{"formula": "zinc blende ZnS", "sg": "#216", "case": "ε_biax = +2.4% in the (001) plane, all other strains zero", "xc": "Stillinger-Weber (force field)", "remark": "without LO-TO splitting", "ω_max(Γ) [cm^-1]": 454, "measured": "unstrained ZnS (F-43m): highest zone-centre phonon = 278 cm⁻¹ (at 16 K, by Raman scattering)"}
{"formula": "Ti2CSn MAX phase", "case": "uniaxial strain ε = -2% along [0001]", "xc": "DFT (PBEsol)", "lattice constant a [angstrom]": 3.154, "lattice constant c [angstrom]": 13.36, "density ρ [g/cc]": 6.536, "mean nearest-neighbour distance [angstrom]": 2.315, "d_min(Ti–first shell) [angstrom]": 2.122, "maximum first-shell bond length around titanium [angstrom]": 2.122, "measured": "unstrained Ti2CSn (211 MAX phase, P63/mmc): density = 6.36 g/cm³ (theoretical density from lattice parameters); unstrained Ti2CSn (P63/mmc): a = 3.16, c = 13.68 Å"}
{"formula": "beta-Hf", "xc": "optB86b-vdW", "atomic volume [Å^3/atom]": 22, "measured": "Hf (P63/mmc): volume = 22.38 Å³/atom (diffraction)"}
{"formula": "calcite-type MgCO3", "case": "+1% (0001) biaxial strain", "xc": "DFT (PBEsol)", "conduction-band effective mass [m_e]": 1.17}
{"formula": "trigonal VNbCN", "sg": "#156", "case": "lattice fixed to that of HfNbCN", "xc": "r2SCAN meta-GGA", "D(E) averaged from about 0.2 eV below to about 0.2 eV above EF [states/eV per atom]": 0.663, "mean Fermi speed [10⁵ m/s]": 2.967}
{"formula": "trigonal HfRuN", "sg": "#156", "xc": "DFT (PBEsol)", "remark": "without LO-TO splitting", "ω_max(Γ) [cm^-1]": 498}
{"formula": "tetragonal PbTiO3", "sg": "P4mm", "case": "+1.6% biaxial strain in the (001) plane", "xc": "optB88-vdW", "energy difference ΔE with respect to the unstrained lattice [meV per atom]": 3.680, "⟨σ∥⟩ (tension positive) [GPa]": 3.136}
{"formula": "rock-salt RbCl", "sg": "Fm-3m", "xc": "DFT (PBE)", "atomic volume [Å^3/atom]": 38, "measured": "volume = 35.63 Å³/atom (diffraction)"}
{"formula": "niggliite (PtSn)", "case": "-3.6% (0001) biaxial strain", "xc": "optB88-vdW", "D(E) averaged from about 0.2 eV below to about 0.2 eV above EF [states/eV per atom]": 0.501, "mean Fermi speed [10⁵ m/s]": 7.268, "energy difference ΔE with respect to the unstrained lattice [meV per atom]": 39.85, "⟨σ∥⟩ (tension positive) [GPa]": -7.856}
{"formula": "fluorite-type LaH2", "case": "+0.5% (001) biaxial strain", "xc": "DFT (PBEsol)", "atomic volume [Å^3/atom]": 15, "measured": "unstrained LaH2 (Fm-3m): volume = 15.00 Å³/atom (diffraction)"}
{"formula": "B1 KBr", "case": "under 3 GPa pressure", "xc": "GW (G0W0 from LDA)", "theoretical lowest direct bandgap [eV]": 7.328, "measured": "KBr (Fm-3m) at ambient pressure: band gap = 7.4 eV"}
{"formula": "cubic ZnO", "sg": "#216", "case": "under 9 GPa pressure", "xc": "rigid-ion Morse (force field)", "atomic volume [Å^3/atom]": 11, "measured": "ZnO (P63mc) at ambient pressure: volume = 11.90 Å³/atom (293 K, diffraction)"}